DFT results

Zn₂Ag₄CaSr₅ (space group C2/m) / HSE03 / DOS near EF (about ±0.4 eV) 0.714 states/eV per atom
AlVZr₂N₂ (space group Imm2) / HSE (remark: doubtful: it includes the strain energy of another functional's geometry) / enthalpy of formation -0.81 eV atom⁻¹
Bi₂CuRuO₆ (space group R3), P = 2 GPa / GGA-PBEsol (remark: not the ground state; without LO-TO splitting) / highest optical phonon frequency at Γ 591 1/cm
hP12-tungsten diboride / OFR2 / V/N 9.1 Å³/atom [observed: volume 8.91 Å³/atom (diffraction)]
SrCa2PbTe2Se2 (space group P2/m) / HSE (remark: doubtful: it includes the strain energy of another functional's geometry) / energy relative to the composition-weighted average of SrCa₂PbTe₄ and SrCa₂PbSe₄ in their P2/m forms 52.45 meV/atom
HfSc3In4 (space group I4/mmm) / GGA-PBEsol / V/N 21.3 Å³/atom
LaCsSe₂O₈ (space group P-3m1), at the lattice parameters of CsLaS₂O₈ / PBE0 / calculated bandgap 7.07 eV
GaCu₂PSe₄ (space group I-42m) / PET-OMat-S (machine-learned potential) (remark: doubtful: the cell is unstable against strain in DFT) / C11 79.77 GPa / C12 55.46 GPa / C13 50.52 GPa / C33 55.76 GPa / C44 -65.35 GPa
zinc-blende MgSe (space group F-43m), -0.75% biaxial strain in the (110) plane / MS1 / V/N 26.3 Å³/atom
Zr₃HfN₄ (space group Pmmm) / SOGGA11 / DOS near EF (about ±0.2 eV) 0.309 states/eV per atom / G_VRH 176.2 GPa / E_Hill 433.2 GPa / Poisson's ratio from the Hill-averaged bulk and shear moduli 0.230 / speed of sound (longitudinal, polycrystalline) 7.479 km/s / aggregate shear-wave velocity VS 4.431 km/s
Ca₂RbCl₅ (space group Immm), P = 1.5 GPa / r2SCAN+D3(BJ) / total (electronic + ionic) dielectric constant 6.7
AgSb (space group Fm-3m) / DFT-LDA / DOS near EF (about ±0.2 eV) 0.476 states/eV per atom / mean Fermi speed 11.89 10⁵ m/s / direction-averaged Drude plasma frequency 9.182 eV / ρ0λ averaged over transport directions 7.296 10⁻¹⁶ Ω m²
AlTiNb (space group Imma) / DFT-LDA / DOS near EF (about ±0.2 eV) 0.955 states/eV per atom
AuNi (space group P4/nmm) / HSE (remark: doubtful: the cell isn't fully relaxed) / enthalpy of formation 0.04 eV atom⁻¹
InGa3P2Sb2 (space group Pm) / r²SCAN / V/N 25.6 Å³/atom
Zr₂OS (space group P6₃/mmc) / rSCAN / calculated bandgap 0.00 eV
Zn₂SrBa₃As₂Sb₂ (space group Pm) / r²SCAN / cell parameter a 7.899 Å / length of lattice vector b 4.590 Å / lattice parameter c 9.869 Å / density 4.949 g/cm³ / average nearest-neighbor distance ⟨dNN⟩ 2.740 Å / β angle of the conventional unit cell 106.3 °
Ni₂ZrCd (space group P4/mmm) / PBEsol+DMFT / calculated bandgap 0.00 eV
Pb₆SnSi (space group P3m1) / GGA-PBEsol / DOS near EF (about ±0.2 eV) 0.377 states/eV per atom
In3N2 (space group R-3m) / r2SCAN+D3(BJ) / V/N 15.1 Å³/atom
IrTi (space group Cmmm) / GGA-PBEsol / DOS near EF (about ±0.2 eV) 0.770 states/eV per atom / mean Fermi speed 3.704 10⁵ m/s / G_VRH 81.71 GPa / E_Hill 220.7 GPa / Poisson's ratio from the Hill-averaged bulk and shear moduli 0.351 / speed of sound (longitudinal, polycrystalline) 5.097 km/s
In₅As₂Sb₃ (space group Imm2), -1.5% (001) biaxial strain / HISS / V/N 31.1 Å³/atom
In₄TaHf (space group P4/mmm), +2% equibiaxial strain in (001), other strain components zero / GGA-PBEsol / DOS near EF (about ±0.2 eV) 0.509 states/eV per atom / energy difference ΔE with respect to the unstrained lattice 10.99 meV/atom / ⟨σ∥⟩ (tension positive) 3.821 GPa
RhIrW₂ (space group Cmmm) / r²SCAN / bulk modulus 339 GPa
ZnHgSe₂ (space group P3m1), at the lattice parameters of HgZnS₂ / LC-ωPBE / calculated bandgap 5.57 eV
NiSiGe (space group F-43m) / PBEsol+DMFT / calculated bandgap 0.00 eV
Zn₂KRbP₂ (space group P-3m1) / HSE / calculated smallest direct gap 1.635 eV
Na2MgSnSe4 (space group I-4) / r2SCAN+D3(BJ)-ATM (remark: doubtful: it includes the strain energy of another functional's geometry) / enthalpy of formation -1.06 eV atom⁻¹
BaSiF (space group R-3m) / SevenNet-l3i5 (machine-learned potential) / bulk modulus 41 GPa
cubic CsCdCl3 (space group Pm-3m), +4.5% biaxial strain in the (001) plane / GGA-PBEsol (remark: without LO-TO splitting) / highest optical phonon frequency at Γ 270 1/cm
SnY₂S (space group R-3m) / GGA-PBEsol / elastic Debye temperature θD 242.2 K
W₂NbZrN₄ (space group Pmm2) / GGA-PBEsol / bulk modulus 349 GPa